First-principles data

YTa₇O₁₉ in P-6c2, #188; r²SCAN; lowest optical phonon at the zone centre (negative if imaginary): 42.31 cm⁻¹; mean electronic relative permittivity: 5.056; long-wavelength refractive index (mean over directions): 2.249; birefringence (extraordinary less ordinary index): 0.061
La₂FeO₄ in I4/mmm, #139; r²SCAN; magnetic moment: 0.53 μB per atom
ZnCoAl₄O₈ in F-43m, #216; HSE; magnetic moment: 0.21 μB per atom
BaCuCrAs₂ in I-4m2, #119, all spins aligned parallel; WC; magnetic moment: 0.59 μB per atom
scheelite-type CaMoO₄ in I4₁/a, #88, sheared by +4.5% between the [110] and [001] axes; PET-OMat-S (machine-learned potential); energy relative to the unstrained cell: 2.437 meV/atom; shear stress: 1.323 GPa
Ca2RuO4 in Cmce; r²SCAN; density of states within about 0.4 eV of the Fermi level: 0.220 states/eV per atom; spin polarisation near the Fermi level: -80.49 %; largest spin moment on one atom: 1.452 μB; vs experiment: Ca2RuO4 (S-Pbca (insulating)): ordered moment = 1.3 μB (for Ru, neutron powder diffraction)
KSmSe₂ in R-3m, #166, -2% axial strain in the [11-20] direction; GGA-PBEsol; density of states within about 0.2 eV of the Fermi level: 2.179 states/eV per atom; mean Fermi velocity: 0.538 10⁵ m/s; spin polarisation near the Fermi level: 99.96 %; largest spin moment on one atom: 5.199 μB; energy relative to the unstrained cell: 1.457 meV/atom; uniaxial stress, positive in tension: -0.851 GPa
Ir3PtCu2Al10 in Amm2; GGA-PBEsol; formation energy: -0.53 eV per atom
tetrataenite (NiFe), sheared by +2.25% between the [100] and [001] axes; EAM (force field); energy relative to the unstrained cell: 5.395 meV/atom; shear stress: 7.429 GPa
In2SnSi3O11 in P1; rev-vdW-DF2; electron effective mass: 0.47 electron masses
Pb3SnS4 in Cmmm, at 1.5 GPa; GGA-PBEsol; volume: 24.6 Å³ per atom
Zn2Sc3AlO8 in R-3m; r²SCAN; electron effective mass: 0.40 electron masses